First-principles data

With GGA-PBE, we obtain for D022 titanium trialuminide (-0.8% uniaxial strain along [110]) a mean atomic volume of 15.8 Å^3/atom.

With GGA-PBEsol, we obtain for orthorhombic RuCoNiAl6 (space group No. 44) a D(E) averaged from about 0.2 eV below to about 0.2 eV above EF of 0.552 states/eV per atom.

Calculations on WCoNiPdSi8 (space group R3m) with PET-OMat-S (machine-learned potential) yield a mean atomic volume of 14.5 Å^3/atom.

Calculations on rutile-type silicon(IV) oxide with DFT-LDA (remark: doubtful: it includes the strain energy of another functional's geometry) yield a total energy with respect to the P6322 structure of -30.29 meV atom⁻¹.

Experimentally, Cu2CdSnTe4 (I-42m) at ambient pressure has a = 6.2 Å. Experimentally, Cu2CdSnTe4 (stannite, I-42m) at ambient pressure has a density of 6.127 g/cm³ (300 K, X-ray). With GGA-PBEsol, we obtain for Cu2CdSnTe4 (space group I-42m) (at 1 GPa) an a-axis lattice constant of 6.162 angstrom, a unit cell dimension c of 12.20 angstrom, a density ρ of 6.228 g/cm3 and a mean NN distance of 2.602 angstrom.

Calculations on rhombohedral ordered Sc0.5Al0.5N (space group No. 160) with PW91 yield a computed bandgap energy of 3.04 eV.

With AM05, we obtain for cubic CuPtMn2 (space group No. 216) (remark: not the ground state) a net spin moment of 1.78 μ_B/atom.

With PET-OMat-S (machine-learned potential), we obtain for orthorhombic Zr2O3S (space group No. 25) (+2% biaxial strain in the (001) plane) an energy difference ΔE with respect to the unstrained lattice of 8.483 meV atom⁻¹ and an average in-plane stress (tensile positive) of 3.953 GPa.

Calculations on monoclinic ordered Ge0.4Si0.6 (space group No. 8) (at 1 GPa) with GFN1-xTB (tight binding) (remark: doubtful) yield a me* of 0.32 m₀.

With GGA-PBE, we obtain for MgFeO2 (space group R-3m) (+2% uniaxial strain along [1-100]) a D(E) averaged from about 0.2 eV below to about 0.2 eV above EF of 0.451 states/eV per atom, an average Fermi velocity of 1.961 10⁵ m/s, a spin polarisation near the Fermi level of -100 %, a largest atomic spin magnetic moment of 3.499 Bohr magnetons, an energy difference ΔE with respect to the unstrained lattice of 2.372 meV atom⁻¹ and a longitudinal stress in uniaxial tension (+) or compression (−) of 4.139 GPa.

With GGA-PBE, we obtain for tetragonal ReMoO6 (space group No. 129) (remark: doubtful) a D(E) averaged from about 0.4 eV below to about 0.4 eV above EF of 0.154 states/eV per atom.

With LAK, we obtain for monoclinic ordered Hf0.25Zr0.75N (space group No. 12) (+1.6% uniaxial strain along [010]) a computed bandgap energy of 0.00 eV.

Calculations on tetragonal Y2Al3N5 (space group No. 139) with MACE-MPA-0 (machine-learned potential) yield a formation energy of -1.16 eV per atom.

With DFT-LDA, we obtain for cubic GaHg (space group No. 198) (-1% uniaxial strain along [001]) a computed bandgap energy of 0.00 eV.

With GGA-PBEsol, we obtain for tetragonal Ta3SbS10 (space group No. 99) a formation energy of -0.29 eV per atom.

With revPBE, we obtain for monoclinic TaTiGeSi3 (space group No. 5) a D(E) averaged from about 0.2 eV below to about 0.2 eV above EF of 0.273 states/eV per atom.

Calculations on orthorhombic ordered W0.5Mo0.5O3 (space group No. 38) (-1% biaxial strain in the (001) plane) with r²SCAN yield a mean atomic volume of 14.0 Å^3/atom.

Calculations on rhombohedral elemental antimony with SevenNet-0 (machine-learned potential) yield a lowest ω_opt(Γ) (< 0 if imaginary) of 97.26 1/cm.

Calculations on trigonal Ga4Al2P3As3 (space group No. 156) (+1% uniaxial strain along [11-20]) with r²SCAN yield a hole eff. mass (directional harmonic avg.) of 0.261 m₀, an energy difference ΔE with respect to the unstrained lattice of 0.845 meV atom⁻¹ and a longitudinal stress in uniaxial tension (+) or compression (−) of 1.310 GPa.

With MACE-MPA-0 (machine-learned potential), we obtain for InAlO3 (space group R3c) a C44 of 84.45 GPa, a polycrystalline Poisson's ratio ν (Hill average) of 0.269, a longitudinal wave velocity of the polycrystalline aggregate of 6.956 km/s, an isotropic aggregate VS of 3.909 km/s and a ΘD (elastic) of 590.4 K.

Calculations on rhombohedral CdSnS2 (space group No. 160) (+1.5% uniaxial strain along [1-100]) with PBE+D3(BJ) yield an a-axis lattice constant of 4.103 angstrom, a unit cell dimension c of 22.44 angstrom, a density ρ of 4.545 g/cm3, a mean NN distance of 2.546 angstrom, a smallest first-neighbour distance of cadmium of 2.453 angstrom and a distance from cadmium to the furthest atom in its first coordination sphere of 2.454 angstrom.

Calculations on NiAs-type molybdenum mononitride with r²SCAN yield a D(E) averaged from about 0.2 eV below to about 0.2 eV above EF of 0.846 states/eV per atom.

With SevenNet-0 (machine-learned potential), we obtain for monoclinic Li2CoGeO4 (space group No. 10) (remark: without LO-TO splitting) a highest phonon wavenumber at q = 0 (without LO–TO splitting) of 549 1/cm.

With HSE06@PBE, we obtain for a sheet of SnBrI (remark: doubtful) a VBM depth below vacuum of 6.64 eV.

Calculations on cubic Mg3SnO (space group No. 221) with HSE yield a computed bandgap energy of 0.00 eV.

Calculations on orthorhombic TiWO5 (space group No. 38) with GGA-PBEsol yield a mean atomic volume of 12.9 Å^3/atom.

With GGA-PBE, we obtain for Ag2In (space group Amm2) a formation energy of -0.01 eV per atom.

With DFT-LDA, we obtain for monoclinic Na2SnCSiO7 (space group No. 11) (remark: doubtful: it includes the strain energy of another functional's geometry) a formation energy of -2.28 eV per atom.

With GGA-PBEsol, we obtain for monoclinic ordered Ge0.5Si0.5O2 (space group No. 5) (+1.6% biaxial strain in the (001) plane) an energy difference ΔE with respect to the unstrained lattice of 1.179 meV atom⁻¹ and an average in-plane stress (tensile positive) of 1.022 GPa.

As measured, LiMnVF6 (P321) has a volume of 11.32 Å³/atom (293 K, diffraction). Calculations on trigonal LiMnVF6 (space group No. 150) with PBE+U yield a mean atomic volume of 11.9 Å^3/atom.

With r2SCAN+D3(BJ), we obtain for tetragonal SrCa2F6 (space group No. 139) (-1% biaxial strain in the (001) plane) a computed minimum direct band gap of 7.950 eV.

With HSE06@PBE, we obtain for trigonal ordered Sn0.125Si0.875C (space group No. 156) a computed bandgap energy of 1.74 eV.